When wurtzite magnesium telluride is calculated with DFT-PBEsol (remark: without LO-TO splitting), the highest zone-center phonon is 260 cm⁻¹.
We ran DFT-PBEsol on Cs2Ac2SeS3 in Pm (-0.8% uniaxial strain along [100]) and found that its energy relative to the unstrained cell is 0.351 meV/atom and its uniaxial stress, positive in tension is -0.404 GPa.
We ran ωB97X on Mg2Hg4Se5S in Cm (+0.75% biaxial strain in the (100) plane) and found that its theoretical band gap is 5.30 eV.
We ran PBEsol+D3(BJ) on Li3AgI4 in I-42m and found that its electron effective mass is 0.31 electron masses.
When rutile tin(IV) oxide (+0.75% biaxial strain in the (100) plane) is calculated with DFT-HSE06, the theoretical smallest direct gap is 2.705 eV. When unstrained SnO2 (P42/mnm) is measured, the band gap is 3.3 eV (powder, diffuse-reflectance absorption edge).
We ran r2SCAN+D3(BJ)-ATM on CdBi2HfO6 in R3 and found that its electron effective mass is 0.83 electron masses.
When InAlP2 in P3m1 is calculated with PBEsol+D3(BJ), the volume is 22.6 Å³ per atom.
When Sn2GeSiO8 in C2/m is calculated with DFT-r2SCAN, the electron effective mass is 0.26 electron masses.
When CoPd5 in P-62m (+1.5% biaxial strain in the (10-10) plane) is calculated with DFT-PBEsol, the magnetic moment is 0.65 μB per atom.
We ran PET-OMat-S+D3(BJ) (machine-learned potential) on Cd7Se5Te2 in R3m (remark: without LO-TO splitting) and found that its highest zone-center phonon is 193 cm⁻¹.
When silver thioaluminate in R-3m (-3.6% uniaxial strain along [1-100]) is calculated with DFT-PBEsol (remark: without LO-TO splitting), the highest zone-center phonon is 473 cm⁻¹.
When BaAg2SiSe4 in I-42m (+1% biaxial strain in the (001) plane) is calculated with HISS, the lowest optical phonon at the zone centre (negative if imaginary) is 22.45 cm⁻¹.
We ran DFT-HSE06 on LiYSe2 in I41/amd (on the lattice of LiYS2) and found that its theoretical band gap is 2.03 eV.
When InAl2As2Bi in Pm (on the lattice of InAl2As2Sb) is calculated with DFT-r2SCAN (remark: without LO-TO splitting), the highest zone-center phonon is 360 cm⁻¹.
When RbLiHgF6 in P312 is calculated with DFT-HSE06, the formation energy is -1.69 eV per atom.
We ran r2SCAN+rVV10 on SnZnSe2 in Pmmn and found that its lattice constant a is 4.185 Å, its lattice constant b is 4.186 Å, its lattice constant c is 11.90 Å, its density is 5.447 g/cm³ and its mean distance to the nearest neighbour is 2.613 Å.